Computed values

Calculations on Heusler NbRu2Al (uniaxial strain ∥ [001]: -1.6%) with LDA yield a volume of 14 Å³ per atom. Experimentally, unstrained NbRu2Al (Fm-3m) has a volume of 14.43 Å³/atom (diffraction). Calculations on SrCu2Te2 in I4/mmm (-1.2% uniaxial strain along [100]) with PET-MAD-S 1.6+D3(BJ) (machine-learned potential) (remark: without LO-TO splitting) yield a highest zone-center phonon of 153 cm⁻¹. Calculations on AuPS2 in Pm ((100) biaxial strain, ε = +1%) with rev-vdW-DF2 (remark: without LO-TO splitting) yield a highest zone-center phonon of 557 cm⁻¹. With B3LYP+SOC, we obtain for HgMg3Se3Te in P3m1 ((11-20) biaxial strain, ε = +2.4%) a calculated band gap of 1.0 eV. Calculations on ZnAlSiN3 in P21 with r2SCAN yield a hole mass (harmonic mean over directions) of 1.175 m_e. Calculations on NaAlAsH in P63mc (uniaxial strain ∥ [11-20]: -1%) with r2SCAN yield a lattice constant a of 3.982 Å, a lattice constant c of 10.85 Å, a density of 2.826 g/cm³, a mean distance to the nearest neighbour of 2.048 Å, a shortest distance from Al to its first shell of neighbours of 1.658 Å and a longest distance from Al to its first shell of neighbours of 1.658 Å. With MACE-MPA-0 (machine-learned potential), we obtain for CsKPdO2 in C2/m a shear modulus (Hill average) of 15.36 GPa, a Young's modulus (Hill average) of 40.67 GPa, a Poisson's ratio (Hill average) of 0.324, a longitudinal speed of sound in a polycrystal of 3.411 km/s, a transverse speed of sound in a polycrystal of 1.742 km/s and an elastic Debye temperature of 212.8 K. Calculations on ScPb2TaO6 in Amm2 with PBEsol (remark: doubtful) yield an electron effective mass of 0.87 electron masses. Calculations on W2AgRh in Pmm2 with LDA yield a density of states within about 0.2 eV of the Fermi level of 0.670 states/eV per atom and a mean Fermi velocity of 4.146 10⁵ m/s. Calculations on Mg3Hf2TiIr3Ga3 in Imm2 (under biaxial strain of +3.6% in the (001) plane, other dimensions fixed) with PBEsol yield an energy relative to the unstrained cell of 37.14 meV/atom and a mean in-plane stress, positive in tension of 9.725 GPa. Calculations on KLiF2 in C2/m with LDA (remark: doubtful: it includes the strain energy of another functional's geometry) yield a formation energy of -2.9 eV per atom. With PET-MAD-S 1.6 (machine-learned potential), we obtain for PbGe in Cm (cell parameters taken from SnGe) (remark: without LO-TO splitting) a highest zone-center phonon of 227 cm⁻¹.